MgScV2N (P4/mmm) by GGA-PBEsol -> resistivity times mean free path, ρλ (in the basal plane) 17.58 10⁻¹⁶ Ω m², resistivity times mean free path, ρλ (along c) 13.42 10⁻¹⁶ Ω m², Poisson's ratio (Hill average) 0.330, longitudinal speed of sound in a polycrystal 7.197 km/s, transverse speed of sound in a polycrystal 3.622 km/s, elastic Debye temperature 502.6 K
cubic Sr<sub>4</sub>H<sub>5</sub>F<sub>3</sub> (No. 215) by DFT-LDA -> mean electronic relative permittivity 3.162, long-wavelength refractive index (mean over directions) 1.778, birefringence (extraordinary less ordinary index) 0.000
K2Sn2Se5S (P1) by GGA-PBEsol (remark: without LO-TO splitting) -> top optical phonon 331 cm⁻¹
CdGaAsSe (R3m) by GGA-PBEsol -> volume 25.2 Å³ per atom
cubic Mg<sub>4</sub>TiSiO<sub>8</sub> (No. 216) by GGA-PBEsol -> static permittivity 8.9
VMoNbC3 (Imm2) by DFT-LDA -> density of states within about 0.2 eV of the Fermi level 0.546 states/eV per atom
orthorhombic NiSi (No. 62), +2% biaxial strain parallel to (100) by WC -> calculated band gap 0.00 eV [measured: unstrained NiSi (Pnma): band gap 0 eV (a metal, no gap)]
cubic InP (No. 216), ε = +2.4% along [110], all other strain components zero by r2SCAN0 -> calculated band gap 2.04 eV [measured: InP (F-43m): band gap 1.3 eV (p-type)]
BaScAu2Ga2 (P-3m1) by GGA-PBEsol -> energy of formation -0.75 eV per atom
tetragonal Zr<sub>2</sub>Nb<sub>2</sub>Zn (No. 139) by BLYP -> density of states within about 0.2 eV of the Fermi level 1.124 states/eV per atom
hexagonal NaC (No. 189) by r²SCAN -> static permittivity 8.2
rhombohedral Ba<sub>3</sub>GeS<sub>4</sub>O (No. 160) by GGA-PBEsol (remark: without LO-TO splitting) -> top optical phonon 648 cm⁻¹
monoclinic Mg<sub>2</sub>SnO<sub>4</sub> (No. 12) by HSE -> calculated smallest direct gap 4.600 eV
rhombohedral CsSbS<sub>2</sub> (No. 160) by MN12-SX -> calculated band gap 1.39 eV
tetragonal BaCuSnGe<sub>2</sub> (No. 107) by GGA-PBEsol -> volume 22.4 Å³ per atom
Cs2NaAlCl6 (Fm-3m) by HSE -> calculated band gap 5.54 eV
trigonal TiMoS<sub>3</sub>Se (No. 156) by DFT-LDA (remark: doubtful: it includes the strain energy of another functional's geometry) -> energy of formation -1.10 eV per atom
tetragonal CaZnW<sub>2</sub>O<sub>8</sub> (No. 82) by AM05 (remark: doubtful: it includes the strain energy of another functional's geometry) -> energy of mixing from CaWO4 and ZnWO4 in the I41/a structure 31.35 meV/atom
orthorhombic In<sub>3</sub>Ga<sub>2</sub>AsBi<sub>4</sub> (No. 44) by GGA-PBEsol (remark: metallic, and in good metals electrons carry most of the heat; the lattice part leaves out scattering by electrons, so may be too high) -> lowest optical phonon at the zone centre (negative if imaginary) 19.56 cm⁻¹, mean lattice thermal conductivity at 300 K 2.305 W/(m K), mean lattice thermal conductivity at 300 K with a single isotope of each element 2.309 W/(m K)
trigonal NaSnGaF<sub>6</sub> (No. 143) by rVV10 -> calculated band gap 4.13 eV
tetragonal CrCoPd<sub>2</sub> (No. 123) by HISS (remark: doubtful: it relaxed to a cell whose proportions differ from the given one's by over 8%) -> calculated band gap 0.00 eV
YCuPdIn (F-43m), on the lattice of YPtPdIn by WC -> density of states within about 0.2 eV of the Fermi level 0.597 states/eV per atom, mean Fermi velocity 5.603 10⁵ m/s
tetragonal Mg<sub>2</sub>ZnNi (No. 123) by TPSS -> density of states within about 0.2 eV of the Fermi level 0.396 states/eV per atom
rhombohedral Ba<sub>2</sub>ScBiO<sub>6</sub> (No. 148), under biaxial strain of +2% in the (0001) plane, other dimensions fixed by GGA-PBEsol -> energy relative to the unstrained cell 11.22 meV/atom, mean in-plane stress, positive in tension 5.912 GPa
TaSe2 (P-6m2), -3% biaxial strain in the (0001) plane by r2SCAN+D3(BJ) -> lowest optical phonon at the zone centre (negative if imaginary) 14.76 cm⁻¹
Y4Te3 (R-3m) by HSE -> volume 30.4 Å³ per atom
tetragonal SrNiZnAl<sub>2</sub> (No. 107) by GGA-PBEsol -> volume 18.8 Å³ per atom
tetragonal ordered Hg<sub>0.5</sub>Zn<sub>0.5</sub>SnAs<sub>2</sub> (No. 82) by PET-OMAD-S (machine-learned potential) (remark: without LO-TO splitting) -> top optical phonon 228 cm⁻¹
monoclinic AuAlS<sub>2</sub> (No. 15) by rev-vdW-DF2 (remark: doubtful: it includes the strain energy of another functional's geometry) -> energy of formation -0.82 eV per atom
BiSbGeO5 (Cm) by GGA-PBEsol -> volume 14.3 Å³ per atom
tetragonal AgZnSbO<sub>4</sub> (No. 82) by DFT-LDA -> energy of formation -1.12 eV per atom
rhombohedral Zr<sub>3</sub>N<sub>4</sub> (No. 166), -0.8% biaxial strain parallel to (0001) by evGW0@r2SCAN -> calculated smallest direct gap 1.736 eV [measured: unstrained Zr3N4 (cubic (c-Zr3N4), I-43d): band gap 1.6 eV]